When Sn2GeSi (Pmm2) (-2% biaxial strain in the (001) plane) is calculated with r2SCAN, the calculated energy band gap is 0.00 eV.

When NaH (No. 225) is calculated with HSE06@PBE, the calculated energy band gap is 4.86 eV.

We ran r2SCAN on Ga$_{3}$Au (No. 223) (pressurized to 10 GPa) and found that its calculated energy band gap is 0.00 eV.

When Al$_{4}$GaPAs$_{4}$ (No. 160) is calculated with HSEsol, the calculated energy band gap is 1.88 eV.

We ran PBEsol on HgCoZr$_{4}$ (No. 97) and found that its calculated energy band gap is 0.00 eV.

When rorisite (CaFCl) (P4/nmm) (on the lattice of SrFCl) is calculated with HSE06@PBE, the calculated energy band gap is 7.21 eV.

We ran HSEsol on an atomically thin sheet of SnTiSe$_{4}$ and found that its calculated energy band gap is 0.00 eV.

When InSb$_{3}$Se$_{3}$Te$_{3}$ (No. 8) is calculated with HSE03, the calculated energy band gap is 0.30 eV.

We ran PBEsol on Ag$_{2}$CrTa$_{2}$ (No. 69) (pressurized to 7.5 GPa) and found that its calculated energy band gap is 0.00 eV.

When SnHf$_{3}$O$_{8}$ (No. 65) is calculated with HSE06, the calculated energy band gap is 3.72 eV.

When ordered Ge$_{0.2}$Si$_{0.8}$C (No. 156) is calculated with HSE06@PBE, the calculated energy band gap is 2.28 eV.

We ran PBEsol on rutile GeO$_{2}$ and found that its calculated energy band gap is 1.56 eV. In the lab, it shows a band gap of 4.68 eV (rutile, 10 K, optical absorption).

When K2Se3 (Pnma) (on the lattice of K2Te3) is calculated with HSE06@PBE, the calculated energy band gap is 1.83 eV.

We ran HSEsol on tetragonal TiPbO$_{3}$ ((001)-plane biaxial strain: +0.8%) and found that its calculated energy band gap is 2.81 eV.

When C (Fd-3m) (-3% uniaxial strain along [001], other dimensions held) is calculated with vdW-DF-cx, the calculated energy band gap is 3.44 eV. Experimentally, unstrained C (diamond, Fd-3m) has a band gap of 5.48 eV (0 K).

When CuGeSe2 (P4mm) is calculated with optB86b-vdW, the calculated energy band gap is 0.00 eV.